Computed values

crystal	space group	case	measured	theory	remark	result
LiMnPO4	Pnma	-	-	r2SCAN+D4	-	enthalpy of formation -2.5 eV atom⁻¹
1T-PtS2	P-3m1	-	volume 18.26 Å³/atom (diffraction)	rVV10	-	V/N 19 Å^3/atom
Nd$_{10}$OSe$_{14}$	I4$_{1}$/acd	-	volume 25.10 Å³/atom (293 K, diffraction)	DFT-r2SCAN	-	V/N 26 Å^3/atom
monoclinic NdPO$_{4}$	-	-	shear modulus 63 GPa (polycrystal), Young's modulus 157 GPa (monazite)	DFT-r2SCAN	-	isotropic shear modulus 62.3 GPa; Young's modulus (isotropic average) 160 GPa; isotropic Poisson ratio ν 0.289; C11 271 GPa; C12 73.2 GPa; C13 76.6 GPa
cubic RbBH$_{4}$	F$\bar{4}$3m	-	-	HSEsol	-	isotropic shear modulus 8.49 GPa; Young's modulus (isotropic average) 21.2 GPa; isotropic Poisson ratio ν 0.246; C11 33.2 GPa; C12 4.3 GPa; C13 4.3 GPa
V$_{4}$Ba$_{3}$O$_{13}$	C2/c	on the r2SCAN+D4 structure	-	DFT-r2SCAN	of the electrons alone, at long wavelengths	refr. index 1.83; optical anisotropy Δn 0.0550
Ca4LaO(BO3)3	Cm	-	-	B3LYP	-	C33 156 GPa; C44 34.6 GPa; C66 43.3 GPa
Ga$_{4}$BaSe$_{7}$	Pc	-	a = 7.625, b = 6.511, c = 14.702 Å (X-ray diffraction, on the paper's own axes)	DFT-PBE	-	lattice parameter a 7.763 Å; b 6.659 Å; unit cell dimension c 15.067 Å